DFT results

Task: estimate the r²SCAN result for cubic La3Zn3HfTaO12 in Ia-3, cubic.
Answer: elastic shear modulus 70 GPa and modulus of elasticity in tension 182 GPa

Task: estimate the r²SCAN+U result for monoclinic V2Sb2O7 in P21/c, monoclinic (remark: the magnetic order is undecided).
Answer: highest magnetic moment on any atom 0.70 μ_B, magnetization 0.00 T and ferromagnetic stabilization energy relative to the lowest competing magnetic order -1 meV per magnetic atom

Task: estimate the r²SCAN result for the (31-3) face of monoclinic La6O8(O2) in C2/m, monoclinic.
Answer: surface energy 0.87 J m⁻²

Task: estimate the HSE06 result for monoclinic SrCaNd2Ga2O8 in P21, monoclinic (remark: 4f levels left out).
Answer: calculated bandgap 5.55 eV

Task: estimate the HSE06 result for chalcopyrite CuGaS2 in I-42d.
Answer: cell volume per atom 18.9 Å3/atom
As measured, it has a volume of 18.75 Å³/atom (diffraction).

Task: estimate the r²SCAN result for Mn2FeVN4 in P4/mmm.
Answer: magnetization M 0.24 μB/atom

Task: estimate the HSE06 result for tetragonal Cd2GeSiP4 in I-4, tetragonal.
Answer: formation energy from the elements -0.22 eV/atom

Task: estimate the PBEsol ΔSCF, scaled to measurement result for rhombohedral Ba6Ca6Mg(CO3)13 in R3, rhombohedral.
Answer: est. first 4f-to-5d transition energy of Ce(III) in absorption 3.53 eV

Q: What does r²SCAN give for TaPd8Cu6 in P-31m?
A: The mass per unit volume is 11.30 g/cm3, the formation energy with respect to competing phases is 142 meV/atom, the E_coh per atom is 4.36 eV/atom and the density of states at the Fermi level is 0.66 per eV per atom.

Q: What does r²SCAN give for a neutral O vacancy in orthorhombic TiRu7O16 in Immm, orthorhombic?
A: The vacancy-induced change in total magnetic moment is 1.1 μ_B.

Task: estimate the r²SCAN result for the (10-11) face of rhombohedral SrW6O12 in R-3, rhombohedral.
Answer: surface energy 0.79 J m⁻²

Q: What does r²SCAN give for the (0001) face of trigonal Ta4Pt2C3 in P-3m1, trigonal (slab: large)?
A: The ΔE_F* (r2SCAN) is 0.12 eV.

Q: What does PBEsol give for the (010) surface of KNb2O4 in Pmmn?
A: The work function Φ is 0.72 eV.

Task: estimate the r²SCAN+U result for tetragonal TiNb2O6 in P42/mnm, tetragonal.
Answer: cell volume per atom 11.3 Å3/atom

Task: estimate the r²SCAN result for the (201) surface of GaAlO3 in C2/c.
Answer: surface energy 1.42 J m⁻²

Task: estimate the r²SCAN+rVV10 result for hexagonal CsHf2Zr2N5 in P63/mmc, hexagonal.
Answer: formation energy from the elements -1.65 eV/atom